Simulation summary

According to DFT (PBE), 3C-SiC (at 7.5 GPa) has an a-axis lattice constant of 4.331 Å, a ρ_calc of 3.278 g/cm3, a ⟨dNN⟩ of 1.875 Å, a minimum distance from C to its nearest neighbors of 1.875 Å, a maximum distance from C to its first-shell neighbors of 1.875 Å and a ΔV/V0 of -3.262 %. In the lab, SiC (3C, F-43m) at ambient pressure shows a density of 3.211 g/cm³. In the lab, SiC (β, F-43m) at ambient pressure shows a = 4.358 Å.

According to SevenNet-0 (machine-learned potential), a two-dimensional (2D) nanosheet of ZrSnSe4 (uniaxially strained in-plane by -2.4%, normal to a shortest lattice vector) has a strain-induced change in total energy of 2.221 meV atom⁻¹ and a uniaxial stress (tension positive) of -0.693 N/m.

At the DFT-LDA level, GaS (space group #160) shows a calculated min. direct gap of 1.494 eV. Experimentally, GaS (P63/mmc) has a smallest direct gap of 2.83 eV (single crystal, 298 K, E0 reflection peak at zone centre, possibly excitonic, same for both polarizations).

According to HSE06@PBE, CdSnO3 (space group #12) has a calculated bandgap of 2.03 eV. In the lab, CdSnO3 (Pnma) shows a band gap of 3.0 eV (powder).

According to PBE+U, Mn4SnSiO8 (space group I-4m2) has an a-axis lattice constant of 6.186 Å and a cell length c of 8.695 Å.

At the HSE06@PBE level, CsLaHf2O6 (space group #123) shows a calculated bandgap of 4.97 eV.

According to DFT (PBEsol), MnCoB2 (space group #31) (uniaxial strain ∥ [100]: +1%) has a maximum distance from Co to its first-shell neighbors of 2.123 Å and a mean strain normal to the load axis of -0.324 %.

At the GW (G0W0 from PBE) level, GaAlN2 (space group P3m1) (+1% biaxial strain in the (0001) plane, other dimensions held) shows a calculated bandgap of 4.01 eV.